formula & space group & case & functional & remark & result & measured \\
\hline
HfTiIr₂ & Imma & - & optB88-vdW & - & average DOS within approximately ±0.4 eV of the Fermi level 0.758 states/eV per atom & - \\
MgS & P4₂/mnm & - & r²SCAN & without LO-TO splitting & top zone-centre optical mode 368 cm-1 & MgS (Fm-3m): highest zone-centre phonon = 240 cm⁻¹ (infrared spectroscopy) \\
MgCdS₂ & P4/mmm & - & GGA-PBEsol & without LO-TO splitting & top zone-centre optical mode 274 cm-1 & - \\
FePd2Cu & P4/mmm & +1.5% uniaxial strain along [001] & MACE-MPA-0 (machine-learned potential) & - & strain energy per atom 0.773 meV per atom; tension-positive uniaxial stress 1.164 GPa & - \\
LaNi & Cmcm & - & r²SCAN & - & e-ph coupling constant 0.746; electronic MFP λe (T = 300 K) 2.889 nm & - \\
Bi3SbO2S4 & Cm & - & HSE & - & theoretical min. direct gap 2.172 eV & - \\
Cd3Sn3S4Se2 & P3m1 & on the lattice of Pb3Sn3S4Se2 & PET-OMat-S (machine-learned potential) & doubtful: the cells may differ in a second way, such as a distortion that only some of them made, so their differences needn't come from the stated change; without LO-TO splitting & top zone-centre optical mode 213 cm-1 & - \\
MgHgZn₂Te₄ & P3m1 & ε_biax = -3% in the (0001) plane & GGA-PBEsol & - & volume 30 Å^3/atom & - \\
V₄C₃ & Cmmm & - & r²SCAN & - & ΔEf -0.6 eV/atom & - \\
ZnO & F4̄3m & [001] axis strained uniaxially by +2.4% & PET-OMAD-S (machine-learned potential) & - & strain energy per atom 1.251 meV per atom; tension-positive uniaxial stress 1.478 GPa & - \\
MnFe₂Ni & P4/mmm & at a pressure of 2.5 GPa & LDA+SOC & - & average DOS within approximately ±0.2 eV of the Fermi level 1.926 states/eV per atom; highest spin magnetic moment among all atomic sites 2.139 μ_B; magnitude of the largest atomic orbital magnetic moment 0.050 μ_B & - \\
Y3Ru2In & P4/mmm & -2% biaxial strain in the (110) plane & r²SCAN & - & average DOS within approximately ±0.2 eV of the Fermi level 0.497 states/eV per atom; strain energy per atom 8.068 meV per atom; average in-plane normal stress (+ tensile, − compressive) -3.107 GPa & - \\